Calculations on MoZr2C2N (space group P3m1) with DFT-PBEsol yield an elastic constant C33 of 468.2 GPa, an elastic constant C44 of 195.1 GPa, an orientationally averaged unscreened plasma frequency of 3.442 eV, a Drude plasma frequency for light polarized in the basal plane of 3.633 eV, a c-axis Drude plasma frequency of 3.023 eV and a ρ × λ (directional average) of 16.55 10⁻¹⁶ Ω m². With DFT-r2SCAN, we obtain for NbVTa2C2 (space group P3m1, trigonal) an elastic constant C33 of 474.3 GPa, an elastic constant C44 of 104.6 GPa, a Poisson's ratio from the Hill-averaged bulk and shear moduli of 0.278, a polycrystalline P-wave velocity of 6.162 km/s, a v_t (polycrystal) of 3.417 km/s and a θ_D from elastic constants of 479.8 K. With DFT-PBEsol, we obtain for calcite (calcium carbonate) an elastic constant C33 of 86.53 GPa, an elastic constant C44 of 34.40 GPa, a Poisson's ratio from the Hill-averaged bulk and shear moduli of 0.324, a polycrystalline P-wave velocity of 6.741 km/s, a v_t (polycrystal) of 3.442 km/s and a θ_D from elastic constants of 499.3 K. Measurements on it find a C33 of 85.2 GPa (Brillouin spectroscopy), a C44 of 32.74 GPa (calcite, single crystal, 298 K), a Poisson's ratio of 0.32 (calcite), a longitudinal speed of sound of 6.64 km/s (calcite, isotropic polycrystal average), a transverse speed of sound of 3.421 km/s (calcite, 298 K, Hill average of single-crystal stiffnesses, ultrasonic pulse) and a Debye temperature of 495 K (298 K, from elastic constants, sound velocities). Calculations on ZrFe2Si2 (space group I4/mmm, tetragonal) with DFT-PBEsol yield an elastic constant C33 of 292.3 GPa, an elastic constant C44 of 107.2 GPa, a Poisson's ratio from the Hill-averaged bulk and shear moduli of 0.295, a polycrystalline P-wave velocity of 7.108 km/s, a v_t (polycrystal) of 3.832 km/s and a θ_D from elastic constants of 535.9 K. Calculations on MgB2C2 (space group P-3m1, trigonal) with DFT-PBEsol yield an elastic constant C33 of 330.0 GPa, an elastic constant C44 of 116.5 GPa, a Poisson's ratio from the Hill-averaged bulk and shear moduli of 0.188, a polycrystalline P-wave velocity of 12.27 km/s, a v_t (polycrystal) of 7.602 km/s and a θ_D from elastic constants of 1284 K. Calculations on Pd2LaGe2 (space group I4/mmm, tetragonal) with DFT-PBEsol yield an elastic constant C33 of 176.8 GPa, an elastic constant C44 of 50.05 GPa, a Poisson's ratio from the Hill-averaged bulk and shear moduli of 0.338, a polycrystalline P-wave velocity of 4.498 km/s, a v_t (polycrystal) of 2.227 km/s and a θ_D from elastic constants of 279.1 K. Experimentally, it has a Debye temperature of 283 K (ThCr2Si2-type tetragonal, calorimetric, heat capacity). Calculations on delafossite cuprous aluminate (space group R-3m, rhombohedral) with DFT-PBEsol yield an elastic constant C33 of 583.4 GPa, an elastic constant C44 of 39.31 GPa, a Poisson's ratio from the Hill-averaged bulk and shear moduli of 0.303, a polycrystalline P-wave velocity of 7.580 km/s, a v_t (polycrystal) of 4.029 km/s and a θ_D from elastic constants of 623.7 K. With DFT-PBEsol, we obtain for AlBP2 (space group R3m, rhombohedral) an elastic constant C33 of 282.6 GPa, an elastic constant C44 of 61.07 GPa, a Poisson's ratio from the Hill-averaged bulk and shear moduli of 0.227, a H_V (empirical estimate) of 10.90 GPa, a polycrystalline P-wave velocity of 8.835 km/s and a v_t (polycrystal) of 5.250 km/s. Calculations on KYO2 (space group R-3m) with DFT (LDA) yield an elastic constant C33 of 158.9 GPa, an elastic constant C44 of 41.91 GPa, a Poisson's ratio from the Hill-averaged bulk and shear moduli of 0.249, a polycrystalline P-wave velocity of 6.352 km/s, a v_t (polycrystal) of 3.674 km/s and a θ_D from elastic constants of 491.5 K. With DFT-PBEsol, we obtain for AlB2-type vanadium diboride an elastic constant C33 of 513.8 GPa, an elastic constant C44 of 241.8 GPa, a Poisson's ratio from the Hill-averaged bulk and shear moduli of 0.167, a polycrystalline P-wave velocity of 11.06 km/s, a v_t (polycrystal) of 6.994 km/s and a θ_D from elastic constants of 1161 K. Experimentally, it has a Debye temperature of 810 K (calorimetric, low temperature, acoustic modes only convention, low-temperature heat capacity). Calculations on hcp silver with DFT-PBEsol yield an elastic constant C33 of 191.1 GPa, an elastic constant C44 of 28.27 GPa, a Poisson's ratio from the Hill-averaged bulk and shear moduli of 0.363, a polycrystalline P-wave velocity of 3.937 km/s, a v_t (polycrystal) of 1.827 km/s and a θ_D from elastic constants of 239.9 K. Experimentally, Ag (Fm-3m) has a Poisson's ratio of 0.367 (293 K, isotropic aggregate) and a transverse speed of sound of 1.61 km/s (isotropic). Experimentally, Ag (fcc, Fm-3m) has a longitudinal speed of sound of 3636 m/s. Experimentally, Ag (phase not stated) has a Debye temperature of 220 K (100 to 300 K, calorimetric, chosen to fit specific heat at 100-300 K). Calculations on Nb3CN2 (space group I4/mmm) with DFT-r2SCAN yield an elastic constant C33 of 580.3 GPa, an elastic constant C44 of 116.8 GPa, an orientationally averaged unscreened plasma frequency of 7.984 eV, a Drude plasma frequency for light polarized in the basal plane of 9.310 eV, a c-axis Drude plasma frequency of 4.228 eV and a ρ × λ (directional average) of 6.223 10⁻¹⁶ Ω m². Calculations on Sc2PC2 (space group I4/mmm) with DFT-PBEsol yield an elastic constant C33 of 439.9 GPa, an elastic constant C44 of 103.9 GPa, an orientationally averaged unscreened plasma frequency of 4.580 eV, a Drude plasma frequency for light polarized in the basal plane of 4.045 eV, a c-axis Drude plasma frequency of 5.497 eV and a ρ × λ (directional average) of 15.04 10⁻¹⁶ Ω m². Calculations on Ta3HfB8 (space group P6/mmm, hexagonal) with DFT-PBEsol yield an elastic constant C33 of 459.9 GPa, an elastic constant C44 of 246.6 GPa, a maximum zone-centre vibrational frequency of the computational cell of 815.0 cm-1, a Poisson's ratio from the Hill-averaged bulk and shear moduli of 0.209, a polycrystalline P-wave velocity of 7.028 km/s and a v_t (polycrystal) of 4.263 km/s. Calculations on LuNi2B2C (space group I4/mmm) with DFT-PBEsol yield an elastic constant C33 of 325.1 GPa, an elastic constant C44 of 59.93 GPa, a Poisson's ratio from the Hill-averaged bulk and shear moduli of 0.329, a polycrystalline P-wave velocity of 5.970 km/s, a v_t (polycrystal) of 3.016 km/s and a θ_D from elastic constants of 463.1 K. In the lab, it shows a C33 of 306.8 GPa (77 K, ultrasonic phase method), a C44 of 59.7 GPa (77 K, ultrasonic phase method) and a Debye temperature of 360 K (calorimetric, specific heat). With DFT-PBEsol, we obtain for w-boron nitride an elastic constant C33 of 1048 GPa, an elastic constant C44 of 333.1 GPa, a Poisson's ratio from the Hill-averaged bulk and shear moduli of 0.122, a H_V (empirical estimate) of 58.77 GPa, a polycrystalline P-wave velocity of 16.07 km/s and a v_t (polycrystal) of 10.54 km/s. In experiments on it, the Knoop hardness is 3400 kgf/mm², or 33.34 GPa (wurtzite), the longitudinal speed of sound is 16000 m/s (wurtzite, orientational average, inelastic X-ray scattering) and the transverse speed of sound is 11450 m/s (wurtzite, orientational average, inelastic X-ray scattering). In experiments on BN (cubic, F-43m), the Poisson's ratio is 0.12 (polycrystal, 298 K). With DFT-PBEsol, we obtain for Ge5C (space group I-4m2, tetragonal) an elastic constant C33 of 148.6 GPa, an elastic constant C44 of 67.65 GPa, a Poisson's ratio from the Hill-averaged bulk and shear moduli of 0.243, a H_V (empirical estimate) of 8.166 GPa, a polycrystalline P-wave velocity of 5.365 km/s and a v_t (polycrystal) of 3.127 km/s. With DFT-PBEsol, we obtain for AlBN2 (space group R3m, rhombohedral) (-1.5% biaxial strain in the (0001) plane) an elastic constant C33 of 722.6 GPa, an elastic constant C44 of 108.6 GPa, an elastic strain energy of 7.193 meV per atom, a mean biaxial stress (tension positive) of -9.531 GPa, a Poisson's ratio from the Hill-averaged bulk and shear moduli of 0.271 and a polycrystalline P-wave velocity of 11.87 km/s. With DFT-PBEsol, we obtain for ZnMg3O4 (space group P4/mmm, tetragonal) (-0.8% biaxial strain in the (001) plane) an elastic constant C33 of 274.9 GPa, an elastic constant C44 of 125.4 GPa, an elastic strain energy of 1.373 meV per atom, a mean biaxial stress (tension positive) of -2.569 GPa, a Poisson's ratio from the Hill-averaged bulk and shear moduli of 0.232 and a polycrystalline P-wave velocity of 8.481 km/s. With DFT-PBEsol, we obtain for GaInN2 (space group P3m1, trigonal) an elastic constant C33 of 309.5 GPa, an elastic constant C44 of 59.86 GPa, a Poisson's ratio from the Hill-averaged bulk and shear moduli of 0.301, a H_V (empirical estimate) of 10.77 GPa, a polycrystalline P-wave velocity of 6.161 km/s and a v_t (polycrystal) of 3.285 km/s. With DFT-PBEsol, we obtain for ScInN2 (space group P3m1, trigonal) an elastic constant C33 of 158.1 GPa, an elastic constant C44 of 48.76 GPa, a Poisson's ratio from the Hill-averaged bulk and shear moduli of 0.348, a polycrystalline P-wave velocity of 6.178 km/s, a v_t (polycrystal) of 2.982 km/s and a θ_D from elastic constants of 407.3 K. With DFT-PBEsol, we obtain for AlSrSiH (space group P3m1, trigonal) an elastic constant C33 of 59.62 GPa, an elastic constant C44 of 45.25 GPa, a Poisson's ratio from the Hill-averaged bulk and shear moduli of 0.185, a polycrystalline P-wave velocity of 5.898 km/s, a v_t (polycrystal) of 3.666 km/s and a θ_D from elastic constants of 456.3 K. Calculations on α-nickel(II) sulfide (space group P63/mmc, hexagonal) with DFT-r2SCAN yield an elastic constant C33 of 220.4 GPa, an elastic constant C44 of 5.55 GPa, a Poisson's ratio from the Hill-averaged bulk and shear moduli of 0.446, a polycrystalline P-wave velocity of 5.413 km/s, a v_t (polycrystal) of 1.686 km/s and a θ_D from elastic constants of 242.2 K. Measurements on it find a Debye temperature of 373 K (calorimetric, low-temperature heat capacity). Calculations on NiAs-type vanadium phosphide with DFT-PBEsol yield an elastic constant C33 of 377.9 GPa, an elastic constant C44 of 237.4 GPa, a Poisson's ratio from the Hill-averaged bulk and shear moduli of 0.245, a polycrystalline P-wave velocity of 8.012 km/s, a v_t (polycrystal) of 4.654 km/s and a θ_D from elastic constants of 656.1 K.